First-principles data

compound & space group & system & method & average volume per atom [Å3/atom] & experiment \\
\hline
hexagonal Al₄GaMo & P6₃22, #182 & - & DFT (r2SCAN) & 15.1 & - \\
tetragonal HfLuCN & P4/mmm, #123 & - & DFT (r2SCAN) & 12.8 & - \\
tetragonal Zn₂TaLi₃As₄ & P-42m, #111 & treated as non-magnetic & HSEsol & 20.9 & - \\
tetragonal IrLi₄H₅ & I4/m, #87 & - & DFT (r2SCAN) & 8.1 & - \\
tetragonal SnZrS & P4/nmm, #129 & - & r²SCAN+rVV10 & 20.5 & - \\
tetragonal WTiCu₄Na₂Te₈ & I-4m2, #119 & - & DFT (r2SCAN) & 33.0 & - \\
rhombohedral Ge₃Si₂As & R-3m, #166 & - & r²SCAN+D4 & 21.9 & - \\
rhombohedral Ce₃La₉N₁₃ & R3, #146 & - & DFT (r2SCAN) & 18.6 & - \\
LiAl2AsS2 & I-4m2 & - & DFT (r2SCAN) & 20.8 & - \\
CoNi3 & P-6m2 & - & DFT (r2SCAN) & 10.6 & - \\
LaSbSiO6 & P21/m & - & hybrid DFT (HSE06) & 14.6 & - \\
hexagonal CuLi & P6/mmm, #191 & - & DFT (r2SCAN) & 15.6 & - \\
monoclinic Ta₃CuO₈ & P2₁/c, #14 & - & DFT (r2SCAN) & 12.1 & - \\
trigonal Mo₂I & P-3m1, #164 & - & DFT (r2SCAN) & 19.2 & - \\
orthorhombic Cd₂MgS₃ & Cmc2₁, #36 & - & DFT (r2SCAN) & 24.4 & - \\
monoclinic LiBO₂ & C2/m, #12 & - & DFT (r2SCAN) & 9.7 & LiBO2 (P21/c): volume = 9.26 Å³/atom (diffraction) \\
CsYO2 & P63/mmc & - & r²SCAN0 & 18.2 & - \\
Hf3TiB2C3 & P3m1 & - & DFT (r2SCAN) & 11.2 & - \\
TiO2-II & Pbcn & - & HSE06+D3 & 9.9 & TiO2 (P42/mnm): volume = 10.39 Å³/atom (diffraction) \\
monoclinic BiIO₇S & P2₁/c, #14 & - & r²SCAN+rVV10 & 13.3 & - \\
trigonal Nb₂CaO₆ & P-31m, #162 & - & DFT (r2SCAN) & 13.3 & Nb2CaO6 (Pbcn): volume = 12.41 Å³/atom (diffraction) \\
hexagonal InCuDy & P-62m, #189 & - & DFT (r2SCAN) & 20.7 & - \\
trigonal PbGe₂O₆ & P-31m, #162 & - & r²SCAN+rVV10 & 10.7 & - \\
CaNi2O3(O2) & Pmmn & - & r²SCAN+U & 12.8 & - \\